Simulation summary

PtIr2Cu (space group P4/mmm) / PBEsol / compression modulus: 291 GPa
HfRhNiCu (space group #47), (001) biaxial strain, ε$_{∥}$ = +1.6%, ε$_{⊥}$ = 0 / r2SCAN+rVV10 / average DOS within approximately ±0.2 eV of the Fermi level: 0.257 states/eV per atom / Fermi velocity averaged over the Fermi surface: 3.233 10⁵ m/s / E$_{strain}$: 9.835 meV/atom / mean biaxial stress (tension positive): 6.929 GPa
ordered Cd$_{0.25}$Zn$_{0.75}$S$_{0.25}$Te$_{0.75}$ (space group #38) / HISS / hole effective mass (harmonic mean over directions): 0.267 m_0
Pt$_{3}$SSe$_{3}$Te$_{2}$ (space group #156) / HSE06+D3(BJ) (remark: doubtful: it relaxed to a cell whose proportions differ from the given one's by over 8%) / atomic volume: 19.9 A^3/atom
InCdVBr$_{6}$ (space group #149), with the lattice vectors of InMnVBr$_{6}$ / r2SCAN / softest optical mode frequency at q = 0 (negative if unstable): 25.51 cm^-1
Rb$_{3}$WS$_{4}$ (space group #217) / PET-MAD-S 1.6 (machine-learned potential) / atomic volume: 32.9 A^3/atom
Fr$_{2}$Na$_{3}$Cl$_{5}$ (space group #12) / PBEsol / maximum phonon frequency at Γ (simulation cell): 195.5 cm^-1
Zr$_{2}$Ag$_{3}$Ge (space group #25) / r2SCAN / E$_{form}$: -0.18 eV per atom
Ag$_{4}$Al (space group #71) / r2SCAN / unit-cell parameter a: 2.912 Å / b-axis length: 3.949 Å / lattice parameter c: 14.61 Å / D$_{calc}$: 9.061 g/cm³ / average nearest-neighbor distance: 2.836 Å / min. Al–1NN distance: 2.826 Å
Fe$_{2}$Pd$_{4}$CuPt (space group #65) / HSE06 / net magnetization: 1.04 μ_B/atom
WGeSi (space group I4mm) / HSE06 / atomic volume: 14.1 A^3/atom
InGa$_{5}$Sb$_{6}$ (space group #157) / PBEsol / atomic volume: 29.5 A^3/atom
BiNbO$_{4}$ (space group #36) / r2SCAN / atomic volume: 13.9 A^3/atom [lab value: BiNbO4 (P-1): volume = 13.55 Å³/atom (diffraction)]
ordered In$_{0.25}$Al$_{0.75}$Sb$_{0.5}$P$_{0.5}$ (space group #156), uniaxially strained by +1.5% along [1$\bar{1}$00] / LDA / softest optical mode frequency at q = 0 (negative if unstable): 38.77 cm^-1
Ti$_{2}$Pt (space group #139) / HISS+SOC (remark: without LO-TO splitting) / highest phonon wavenumber at q = 0 (without LO–TO splitting): 355 cm^-1
Ba$_{3}$SrNb$_{2}$O$_{9}$ (space group #164), -3% (10$\bar{1}$0) biaxial strain / HSE06 / atomic volume: 15.1 A^3/atom [lab value: unstrained Ba3SrNb2O9 (P63/mmc): volume = 16.33 Å³/atom (diffraction)]
In$_{5}$AlAs$_{6}$ (space group #115) / TASK / hole effective mass (harmonic mean over directions): 0.139 m_0
GaAl$_{5}$P$_{3}$As$_{3}$ (space group #25) / PET-OMAD-S (machine-learned potential) / Debye characteristic temperature from elastic data: 407.9 K
YTiCu2 (space group P4/mmm), on the lattice of YTiRu2 / HSE12s / average DOS within approximately ±0.2 eV of the Fermi level: 0.519 states/eV per atom / DOS spin polarization near E$_{F}$: -9.13 % / maximum atom-resolved spin moment: 1.151 μ_B
RbCdInBr$_{6}$ (space group #149), with the lattice vectors of RbCdInCl$_{6}$ / r2SCAN+D3(BJ)-ATM (remark: without LO-TO splitting) / highest phonon wavenumber at q = 0 (without LO–TO splitting): 216 cm^-1
BaGa$_{3}$Cd (space group #107) / HISS / atomic volume: 23.9 A^3/atom
WMo$_{2}$AlC$_{2}$ (space group #194) / LAK / average DOS within approximately ±0.4 eV of the Fermi level: 0.641 states/eV per atom
NbNiCo$_{4}$ (space group #216), with the lattice vectors of NbIrCo$_{4}$ / HSE06 / net magnetization: 1.13 μ_B/atom
Sr$_{2}$InBiO$_{6}$ (space group #12) / AM05 / calculated lowest direct band-gap energy E$_{dir}$: 0.972 eV